At the rev-vdW-DF2 level, SrPbCl4 [P4/nmm, tetragonal] shows a mean atomic volume of 27.1 Å³/atom.
At the PBEsol level, Ag2Se [Cmce, orthorhombic] shows a mean atomic volume of 19.5 Å³/atom. Measurements on Ag2Se (P212121) find a volume of 19.80 Å³/atom (diffraction).